Calculated properties

Within MS-B86bl, ZnCuSrAs2 in I-4m2 (remark: doubtful: it includes the strain energy of another functional's geometry) is found to have an enthalpy of formation of -0.5 eV/atom.

PbCa4SeI2 in P2/m was studied in SevenNet-0 (machine-learned potential) (remark: doubtful: it relaxed to a cell whose proportions differ from the given one's by over 8%), where its mean atomic volume equals 33 Å³/atom.

Pt3MnY2Si4 in P-4m2 was studied in HSE06 hybrid DFT, where its electronic density of states near the Fermi level (within about 0.2 eV) equals 0.313 states/eV per atom, its Voigt–Reuss–Hill shear modulus equals 69.93 GPa, its Young's modulus (Voigt–Reuss–Hill average) equals 183.9 GPa, its elastic stiffness coefficient c11 equals 262.9 GPa, its elastic stiffness coefficient c12 equals 103.1 GPa and its elastic stiffness coefficient c13 equals 130.1 GPa.

Within AM05, Ga2Sc in Cmcm is found to have an electronic density of states near the Fermi level (within about 0.2 eV) of 0.593 states/eV per atom.

Within DFT (PBEsol), LaMg2As2 in P-3m1 (+4.5% equibiaxial strain in (0001)) is found to have a computed energy gap of 0.0 eV.

Cu3SrGe4O12 in Im-3 (+2% equibiaxial strain in (001)) was studied in MGGAC, where its magnetization M equals 0.1 μB/atom.

L10 RhV (+2.25% [110]/[001] shear strain) was studied in r²SCAN+SOC, where its computed energy gap equals 0.0 eV.

AlCu in R-3m was studied in DFT (PBEsol), where its electronic density of states near the Fermi level (within about 0.2 eV) equals 0.328 states/eV per atom, its ⟨vF⟩ equals 9.237 10⁵ m/s and its ΔE (vs. Cmcm phase) equals 72.31 meV per atom.

ZnFe3 in Immm was studied in PBEsol+SOC, where its magnetization M equals 1.7 μB/atom.

Within r²SCAN+D3(BJ), eriochalcite (H4CuO2Cl2) (at 7.5 GPa) is found to have a magnetization M of 0.1 μB/atom.

SiSe2 in P21/c (-1% uniaxial strain along [010]) was studied in DFT-LDA, where its computed minimum direct band gap equals 2.171 eV.

Within DFT (PBEsol), SnPdNiSr in P-6m2 is found to have an enthalpy of formation of -0.5 eV/atom.

SnHf2S4Se2 in P3m1 (-0.75% equibiaxial strain in (0001)) was studied in r²SCAN+D3(BJ), where its lattice parameter a equals 3.652 Å, its unit-cell parameter c equals 18.09 Å, its volumetric mass density equals 6.052 g/cm³, its mean distance to the closest neighbouring atom equals 2.571 Å, its minimum first-shell distance around Se equals 2.656 Å and its distance from selenium to the furthest atom in its first coordination sphere equals 2.661 Å.

Mo2PtSe6 in C2/m was studied in PBEsol+DMFT, where its computed energy gap equals 0.0 eV.

ZrCaN2 in P4/nmm was studied in MGGAC, where its median photon energy of the optical transitions equals 6.395 eV.

ordered Mo0.5W0.5O3 in P4mm (-1% equibiaxial strain in (001)) was studied in r2SCAN meta-GGA, where its E(ε) − E(0) equals 3.691 meV per atom and its average in-plane stress (tensile positive) equals -4.030 GPa.

ordered K0.5Rb0.5UO3 in Fm-3m was studied in sX-LDA, where its computed energy gap equals 3.5 eV.

CoRu3WSi5 in P4mm (-2.4% equibiaxial strain in (001)) was studied in DFT-LDA, where its electronic density of states near the Fermi level (within about 0.2 eV) equals 0.473 states/eV per atom.

Within HSE06 hybrid DFT, AuSbO2 in P63/mmc (remark: doubtful: it includes the strain energy of another functional's geometry) is found to have an enthalpy of formation of -0.5 eV/atom.

Within HSE06 hybrid DFT, pyrite-type SiN2 (-2.4% strain applied along the [001] axis) is found to have a computed minimum direct band gap of 7.377 eV, an E(ε) − E(0) of 10.82 meV per atom and a uniaxial tensile stress (negative in compression) of -20.40 GPa.

HgS (mercury(II) sulfide) in P63/mmc was studied in DFT-LDA, where its mean atomic volume equals 24 Å³/atom. In the lab, HgS (F-43m) shows a volume of 25.05 Å³/atom (diffraction).

Within DFT (PBEsol), Mg4PdCu2 in R-3m is found to have a mean atomic volume of 17 Å³/atom.

Al4AuCo3 in P3m1 was studied in PBEsol+DMFT, where its computed energy gap equals 0.0 eV.

NiGeF4 in C2/c (at 3 GPa) was studied in r2SCAN meta-GGA, where its computed energy gap equals 2.8 eV.